DFT results

* AlCu in P4/mmm, -2.25% uniaxial strain along [110]: PET-OMat-S (machine-learned potential) volume 13.3 Å³ per atom [measured: unstrained AlCu (C2/m): volume 14.03 Å³/atom (diffraction)]
* Co2PtNi in #65, uniaxial [001] strain of -0.75%: EAM (force field) volume 11.7 Å³ per atom
* Heusler MnCo2Sb in #225: PET-OMat-S (machine-learned potential) volume 13.5 Å³ per atom
* Ru4IrCu3Al6 in #38: r²SCAN volume 13.1 Å³ per atom
* LiBiZr2O6 in #25: LDA volume 13.7 Å³ per atom
* Sr2MnFeO6 in #123: PBEsol volume 10.9 Å³ per atom
* Hf5ZrN6 in #189, uniaxial [0001] strain of +2.25%: PBE volume 12.0 Å³ per atom
* Ba2HfNbO6 in #123: PET-MAD-S 1.6 (machine-learned potential) volume 14.2 Å³ per atom
* wurtzite ZnS in #186, initialized in the wurtzite phase: Stillinger-Weber (force field) volume 19.7 Å³ per atom [measured: volume 19.81 Å³/atom (diffraction)]
* Al2AsSb in #115: vdW-DF-cx volume 26.5 Å³ per atom
* SiO2 in #15, biaxial ε_∥ = +1.6%, (010) plane: MACE-MPA-0 (machine-learned potential) volume 16.4 Å³ per atom [measured: unstrained SiO2 (C2/c): volume 17.22 Å³/atom (diffraction)]
* InGaSe2 in #156: PET-OMat-S+D3(BJ) (machine-learned potential) volume 26.8 Å³ per atom